Computed values

Within PET-OMat-S (machine-learned potential), ThTlInF6 in P-6, #174 (+1.5% equibiaxial strain in (0001)) is found to have a volume of 18.5 Å³/atom.
Within r²SCAN+D3(BJ), Si2Te3S in Cm, #8 is found to have a volume of 33.0 Å³/atom.
Within DFT (r2SCAN), CsK2Br3 in Immm, #71 is found to have a hole mass (harmonic mean over directions) of 1.546 m_e and an energy relative to the P-3m1 structure of 10.49 meV/atom.
m-lanthanum niobate (-1% equibiaxial strain in (010)) was studied in DFT (r2SCAN) (remark: without LO-TO splitting), where its top optical phonon equals 808 cm-1. Experiment gives LaNbO4 (C2/c) a highest zone-centre phonon of 803 cm⁻¹ (at room temperature, by Raman spectroscopy, on a polycrystal).
SrCa4CdSe6 in C2/m (-1.2% biaxial strain in the (010) plane) was studied in DFT (r2SCAN) (remark: without LO-TO splitting), where its top optical phonon equals 238 cm-1.
Ba2Zn2AsSbF2 in P4mm, #99 (uniaxial strain ε = -0.5% along [100]) was studied in PBE0-1/3, where its calculated smallest direct gap equals 1.692 eV.
Within DFT-PBEsol, MgScAu2 in P4/mmm, #123 is found to have a phonon-limited resistivity at 300 K of 13.4 μΩ cm.
Within DFT (r2SCAN), LiAgAl2S4 in I-4, #82 is found to have a hole mass (harmonic mean over directions) of 1.594 m_e.